DFT results

| Crystal | Space group | System | Method | Remark | Result | lab value |
|---|---|---|---|---|---|---|
| beryllium silicate | R-3 | geometry: r2SCAN | diffusion Monte Carlo | - | energy of cohesion 6.29 eV per atom | - |
| double perovskite barium yttrium tantalate | Fm-3m | - | revPBE | - | volume per atom 15.7 Å3/atom | - |
| roquesite (copper indium sulfide) | - | - | optB86b-vdW | without LO-TO splitting | highest Γ-point phonon frequency 311 cm-1 | highest zone-centre phonon 328 cm⁻¹ (infrared spectroscopy) |
| SmPO4 | P21/c | - | BLYP | - | ε_s 12.8 | static permittivity 11.1 (ceramic, microwave frequency) |
| C14 HfAl2 | - | - | BLYP | - | formation energy from the elements -0.40 eV per atom | - |
| chalcopyrite cadmium germanium arsenide | - | - | rVV10 | - | elastic constant C33 67.1 GPa; elastic constant C44 34.0 GPa; elastic constant C66 32.1 GPa | C33 83.4 GPa (chalcopyrite, single crystal, 290 K, ultrasonic wave velocity), C44 43.2 GPa (single crystal), C66 40.8 GPa (tetragonal, single crystal, 298 K) |
| rock-salt cadmium oxide | - | - | vdW-DF3-opt2 | - | longitudinal sound velocity 5.02 km/s; shear-wave speed 2.45 km/s; T_Debye 347 K | Debye temperature 255 K (NaCl type, 298 K, diffraction, X-ray Debye-Waller factors) |
| powellite (calcium molybdate) | - | - | PBE0 | - | ε_∞ 3.48 | - |